ZrCl (R-3m): theory against experiment

Lattice constant c
- calculated, PBE+D3(BJ): 26.54 Å
- measured: 26.693 Å (powder, X-ray diffraction)

Formation energy
- calculated, PBE+D3(BJ): -1.383 eV/atom
- calculated, rev-vdW-DF2: -1.445 eV/atom
- calculated, r2SCAN+rVV10: -1.587 eV/atom
- calculated, PBE: -1.331 eV/atom
- calculated, r2SCAN+D4: -1.576 eV/atom
- calculated, r2SCAN: -1.534 eV/atom
- calculated, LDA: -1.52 eV/atom
- calculated, optB86b-vdW: -1.473 eV/atom
- calculated, vdW-DF3-opt2: -1.469 eV/atom
- calculated, vdW-DF-cx: -1.446 eV/atom
- measured: -63 kcal/mol, or -1.37 eV/atom (formation enthalpy, single crystal, 298.15 K)

Volume
- calculated, vdW-DF3-opt2: 22.25 Å³/atom
- calculated, r2SCAN+D4: 22.99 Å³/atom
- calculated, PBE: 25.62 Å³/atom
- calculated, PBE+D3(BJ): 22.17 Å³/atom
- calculated, LDA: 21.12 Å³/atom
- calculated, optB86b-vdW: 22.43 Å³/atom
- calculated, r2SCAN: 23.56 Å³/atom
- calculated, rev-vdW-DF2: 21.95 Å³/atom
- calculated, optB88-vdW: 22.51 Å³/atom
- calculated, vdW-DF-cx: 22.35 Å³/atom
- calculated, r2SCAN+rVV10: 22.58 Å³/atom
- measured: 22.37 Å³/atom (diffraction)

Lattice constant a
- calculated, PBE+D3(BJ): 3.402 Å
- measured: 3.421 Å (Guinier X-ray powder diffraction)
- measured: 3.42 Å (rhombohedral)
- measured: 3.41 Å (ZrCl type)